DFT results

Q: What does GGA-PBEsol give for trigonal AlSnO3 (No. 162)?
A: The E_f is -2.27 eV per atom.

Task: estimate the HSE06 hybrid DFT result for InGaAl2BAs5 (Cm).
Answer: electron effective mass m* 0.33 m_e

Q: What does BEEF-vdW give for tetragonal EuNiSi3 (No. 107) (on the lattice of EuNiGe3)?
A: The density of electronic states g(E) within roughly 0.2 eV on either side of the Fermi level is 0.560 states/eV per atom, the spin polarization near the Fermi level is 40.68 % and the largest atomic spin magnetic moment is 6.504 Bohr magnetons.

Q: What does N12 give for V2CAs2 (R-3m) (remark: doubtful: the average over energy may be far from the value at the Fermi level itself, and can even change the other way)?
A: The density of electronic states g(E) within roughly 0.2 eV on either side of the Fermi level is 0.690 states/eV per atom.

When Nb2SnO6 (C2/c) is measured, the band gap is 2.4 eV.
Task: estimate the HSE06 hybrid DFT result for foordite (Nb2SnO6).
Answer: calculated band gap 2.51 eV

Task: estimate the r2SCAN meta-GGA result for orthorhombic K2PbAs2 (No. 72).
Answer: Voigt–Reuss–Hill shear modulus 6.27 GPa, Young's modulus (Voigt–Reuss–Hill average) 16.99 GPa, Poisson's ratio from the Hill-averaged bulk and shear moduli 0.355, longitudinal wave speed cL in a polycrystal 2.618 km s⁻¹ and transverse acoustic velocity vT in polycrystalline form 1.242 km s⁻¹

Task: estimate the GGA-PBEsol result for orthorhombic IrPtCuAl3 (No. 65).
Answer: E_f -0.71 eV per atom

Task: estimate the r2SCAN meta-GGA result for cubic TaRu2In (No. 225) (+2.25% shear strain between [110] and [001]).
Answer: strain energy per atom 3.279 meV per atom and stress in shear 2.923 GPa

Task: estimate the GGA-PBEsol result for monoclinic Ru3OsTe4Se4 (No. 12) (+1.5% uniaxial strain along [100], other dimensions held).
Answer: strain energy per atom 2.475 meV per atom and σ_uniaxial (tensile > 0) 2.649 GPa

Q: What does r2SCAN meta-GGA give for SrCoPdO6 (P-31m)?
A: The average volume per atom is 13.1 Å³/atom.

Q: What does MACE-MPA-0 (machine-learned potential) give for LaY2RhPd2In3 (Amm2)?
A: The Voigt–Reuss–Hill shear modulus is 26.29 GPa, the Young's modulus (Voigt–Reuss–Hill average) is 71.14 GPa, the Poisson's ratio from the Hill-averaged bulk and shear moduli is 0.353, the longitudinal wave speed cL in a polycrystal is 3.839 km s⁻¹, the transverse acoustic velocity vT in polycrystalline form is 1.829 km s⁻¹ and the Debye temperature from elastic constants is 215.6 K.

Q: What does TASK give for SiS2 (P63/mmc)?
A: The calculated band gap is 0.69 eV.

Q: What does AM05 give for trigonal In3Al3P4As2 (No. 156) (+1% biaxial strain in the (0001) plane)?
A: The electron effective mass m* is 0.09 m_e.

Task: estimate the r2SCAN meta-GGA result for tetragonal Ni4BSi (No. 123).
Answer: average volume per atom 10.7 Å³/atom

Task: estimate the GGA-PBEsol result for PbSb2O6-type NiSb2O6 (at 4.5 GPa).
Answer: magnetic moment per atom 0.22 Bohr magnetons per atom

Q: What does PET-MAD-S 1.6 (machine-learned potential) give for Ta (Im-3m) (+1% biaxial strain in the (111) plane)?
A: The strain energy per atom is 2.264 meV per atom and the mean in-plane stress σ∥ (positive = tensile) is 1.978 GPa.

Task: estimate the SevenNet-l3i5 (machine-learned potential) result for trigonal Hg3Zn3Se5Te (No. 156) (remark: without LO-TO splitting).
Answer: ω_max(Γ) 196 cm^-1

Q: What does GGA-PBEsol give for hexagonal CsNaPdSi2 (No. 187)?
A: The average volume per atom is 35.7 Å³/atom.

Q: What does PET-MAD-S 1.6+D3(BJ) (machine-learned potential) give for elpasolite Cs2NaInBr6?
A: The average volume per atom is 33.7 Å³/atom.

Task: estimate the r2SCAN meta-GGA result for Ag3NbS2Se2 (Cmm2).
Answer: bulk modulus 24 GPa

Q: What does GGA-PBEsol give for monoclinic In7GaAs4Bi4 (No. 6) (+1% uniaxial strain along [010], other dimensions held)?
A: The strain energy per atom is 0.622 meV per atom and the σ_uniaxial (tensile > 0) is 0.642 GPa.

Q: What does DFT-LDA give for VCo (P4/nmm)?
A: The calculated band gap is 0.00 eV.

Experimentally, VC (NaCl type, Fm-3m) has a formation enthalpy of -100.9 kJ/mol.
Task: estimate the RPA@r2SCAN result for orthorhombic VC (No. 63) (remark: doubtful: it includes the strain energy of another functional's geometry).
Answer: E_f 0.03 eV per atom

Task: estimate the r2SCAN+D4 result for triclinic C22H24S2 (No. 2) (at 1.5 GPa) (remark: doubtful).
Answer: electron effective mass m* 4.39 m_e

Q: What does mBEEF give for hexagonal Ta4SnC2Se (No. 187)?
A: The E_f is -0.42 eV per atom.

Task: estimate the GAM result for orthorhombic HgZnSn2Sb4 (No. 42) (remark: doubtful: it includes the strain energy of another functional's geometry).
Answer: total energy with respect to the I-4-ordered phase 8.423 meV per atom

Q: What does GGA-PBEsol give for hexagonal Nb3ZrSi2Sn2 (No. 187)?
A: The lowest zone-center optical phonon frequency (negative if imaginary) is 49.26 cm^-1.

Task: estimate the GGA-PBEsol result for trigonal RbNiO6I (No. 149) (remark: without LO-TO splitting).
Answer: ω_max(Γ) 681 cm^-1

Task: estimate the PET-OMat-S (machine-learned potential) result for orthorhombic Mn2CoPt2Cu3 (No. 38).
Answer: lowest zone-center optical phonon frequency (negative if imaginary) 89.69 cm^-1

Task: estimate the HSE06 hybrid DFT result for orthorhombic SrCoIn (No. 62) (remark: without LO-TO splitting).
Answer: ω_max(Γ) 152 cm^-1

Task: estimate the HISS result for trigonal Sc2C (No. 164) (at 16 GPa).
Answer: density of electronic states g(E) within roughly 0.2 eV on either side of the Fermi level 0.351 states/eV per atom and mean magnitude of the group velocity on the Fermi surface 2.863 10⁵ m/s

Measurements on C7H6ClNO2 (P-1) find a volume of 10.99 Å³/atom (293 K, diffraction).
Q: What does rVV10 give for C7H6ClNO2 (P-1)?
A: The average volume per atom is 10.2 Å³/atom.